DFT results

Crystal & Space group & Case & measured & Functional & Remark & Result \\
\hline
GeBi2Se4 & R-3m, #166 & under biaxial strain of +0.8% in the (0001) plane & - & PBEsol & - & lattice constant a 3.890 Å; lattice constant c 39.70 Å; density 7.724 g/cm³; mean distance to the nearest neighbour 2.788 Å; shortest distance from Se to its first shell of neighbours 2.685 Å; longest distance from Se to its first shell of neighbours 2.995 Å \\
ordered Mg0.5Cd0.5Te & P1, #1 & Cm ordered phase, 58% dissimilar pairs & - & HSE06 & - & density 4.713 g/cm³; mean distance to the nearest neighbour 2.807 Å \\
Ni5AgIn9 & P31m, #157 & under biaxial strain of +2% in the (0001) plane, other dimensions fixed & - & r2SCAN & - & mean distance to the nearest neighbour 2.663 Å; shortest distance from In to its first shell of neighbours 2.653 Å; longest distance from In to its first shell of neighbours 3.375 Å \\
Ru4NiCu3Al8 & Amm2, #38 & - & - & PET-OMat-S (machine-learned potential) & - & shear modulus (Hill average) 79.67 GPa; Young's modulus (Hill average) 204.1 GPa; Poisson's ratio (Hill average) 0.281; longitudinal speed of sound in a polycrystal 6.210 km/s; transverse speed of sound in a polycrystal 3.427 km/s; elastic Debye temperature 479.8 K \\
CoNi2Ag3In6 & Pm, #6 & - & - & SevenNet-0 (machine-learned potential) & without LO-TO splitting & highest zone-center phonon 211 cm⁻¹ \\
Y2Pt2O5 & P4_2/m, #84 & - & - & PBEsol & - & formation energy -2.21 eV per atom \\
PbSrBiSbO6 & F-43m, #216 & - & - & SCAN & - & computed smallest direct gap 1.800 eV \\
CsVAs2O7 & C2 & - & - & r2SCAN & - & largest spin moment on one atom 1.854 μB \\
Ba2SbAsO6 & Cm, #8 & - & - & TASK & - & median energy of the optical transitions 8.285 eV \\
In2AlSe4 & I-4, #82 & under biaxial strain of +0.75% in the (001) plane & - & MGGAC & - & computed band gap 0.00 eV \\
MnCo3Pt2Ni2 & P-4m2, #115 & under 4 GPa & - & r2SCAN & - & density of states within about 0.2 eV of the Fermi level 0.560 states/eV per atom; spin polarisation near the Fermi level -50.71 %; largest spin moment on one atom 3.732 μB \\
SrZrO3 & Pnma & - & - & PBEsol & doubtful & hole mass (harmonic mean over directions) 3.662 m_e \\
YAlO3 & Pnma, #62 & - & YAlO3 (P63/mmc): volume = 12.34 Å³/atom (diffraction) & PET-OMat-S (machine-learned potential) & - & volume 10.4 Å³ per atom \\
PbSe & I4/mmm, #139 & - & - & LDA & - & median energy of the optical transitions 2.389 eV \\
CsTiSe2 & C2/c, #15 & - & - & HSE06 & - & shortest distance from Cs to its first shell of neighbours 3.842 Å; longest distance from Cs to its first shell of neighbours 3.982 Å \\
CuAgAl2S3Te & Cm, #8 & - & - & HSE06 & - & computed smallest direct gap 2.017 eV \\